formula	space group	system	theory	remark	result	experimental value
CaSc2Ge2	I4/mmm	-	r²SCAN	-	magnetic moment 0.00 μ_B/atom	-
Cs2SnGeBr6	R3m	-	r²SCAN+rVV10	-	computed smallest direct band-gap energy Eg,dir 0.78 eV	Cs2SnGeBr6 (alloy, Pm-3m): band gap = 1.9 eV (diffuse reflectance)
MgZrF6	R-3	-	r²SCAN	-	crystallographic density Dx 3.12 g cm⁻³; E_coh 5.55 eV per atom	-
Ce3Ga2B12	Cmmm	-	r²SCAN	-	crystallographic density Dx 5.57 g cm⁻³; decomposition energy (negative if stable) 16 meV per atom; E_coh 6.00 eV per atom; D(EF) 0.34 per eV per atom	-
KRu3O6	P-1	-	r²SCAN	-	magnetic moment 0.00 μ_B/atom	-
KFeCoAs2	P21/m	-	r²SCAN	-	magnetic moment 0.00 μ_B/atom	-
ThNF	Pmmn	-	HSE	-	V/N 16.2 Å^3/atom	-
LiLuSi2N4	I-4	-	HSE	-	computed bandgap 5.61 eV	-
Li2AgSn2	I41/amd	-	the RPA on formation and cohesion (on PBEsol's orbitals)	-	RPA atomization energy per atom 2.69 eV per atom	-
Tb2MgS4	C2/m	-	HSE	4f levels left out	computed bandgap 2.85 eV	-
AgI	P3m1	-	r²SCAN+D4	-	formation energy -0.25 eV per atom	AgI (phase not stated): formation enthalpy = -0.3233 eV/atom (298 K)
La2CuSbS5	Ima2	-	r²SCAN+rVV10	-	magnetic moment 0.00 μ_B/atom	-
LiFeTcO4	Imma	-	HSE	-	magnetic moment 0.29 μ_B/atom	-
Mn4Ta2O9	Cc	-	r²SCAN	-	computed bandgap 2.33 eV	Mn4Ta2O9 (P-3c1): band gap = 3.5 eV (powder, UV-vis diffuse reflectance)
Rb2SbBrCl4	I4mm	-	r²SCAN+rVV10	-	V/N 32.2 Å^3/atom	-
CaPt4Be4	P42/n	-	r²SCAN	-	formation energy -0.74 eV per atom	-
TlLaBr6	R3	-	r²SCAN	-	formation energy -1.39 eV per atom	-
Y2Hf4O11	Cm	-	GGA-PBE	-	formation energy -3.45 eV per atom	-
CsAu3Te2	P-3m1	-	r²SCAN	-	formation energy -0.45 eV per atom	-
Cs2LiFe(CN)6	Fm-3m	-	r²SCAN	-	largest atomic magnetic moment 0.86 μ_B; magnetic polarization J 0.04 T; energy gain of the FM state over the most stable alternative spin configuration 0.0 meV per magnetic atom	-
La5NiGa4	P-1	-	r²SCAN	-	formation energy -0.58 eV per atom	-
LiMnWCl6	P312	-	r²SCAN with spin-orbit coupling, self-consistent	-	MAE per unit volume K in r2SCAN with self-consistent spin-orbit coupling 2.48 MJ/m³; MCA energy per magnetic atom calculated self-consistently with r²SCAN 1.648 meV	-
Rb2VO2(AsO4)	C2	-	r²SCAN	-	formation energy -2.10 eV per atom	-
Li2ZnO2	Fdd2	-	HSE	-	formation energy -1.73 eV per atom	-
ErFe4P2	P42/mnm	-	r²SCAN	4f moments left out	largest atomic magnetic moment 2.67 μ_B; magnetic polarization J 1.25 T; unsigned degree of spin polarisation at EF 62 %; energy gain of the FM state over the most stable alternative spin configuration 43 meV per magnetic atom	-
Zr2Pd3ZnIn2	R3m	-	r²SCAN	-	shear modulus μ 30 GPa; Young's modulus (Y) 84 GPa	-
CuAu-ordered CuAlS2	-	-	the RPA on the volume (on PBEsol's orbitals)	-	volume in the random-phase approximation 18.49 Å^3/atom	CuAlS2 (I-42d): volume = 18.38 Å³/atom (diffraction)
V9O8F2	R-3m	-	r²SCAN+rVV10	-	V/N 10.0 Å^3/atom	-
TaIrSi	F-43m	compare: structure	GGA-PBE	-	V_atom (PBE) 17.54 Å^3/atom; energy of formation calculated with the PBE functional -0.725 eV per atom	TaIrSi (Pnma): volume = 14.64 Å³/atom (diffraction)
Ra2YTaO6	Fm-3m	-	r²SCANh	-	formation energy -3.42 eV per atom	-
HBr phase III	Cmc21	-	derived from diffusion Monte Carlo on cohesion (with LDA's fixed nodes, against r²SCAN+rVV10)	-	decrease in cohesive energy E_coh with diffusion Monte Carlo (DMC) 0.01 eV per atom	-
Mo2RuSb7	I4/mmm	-	r²SCAN	-	magnetic moment 0.00 μ_B/atom	-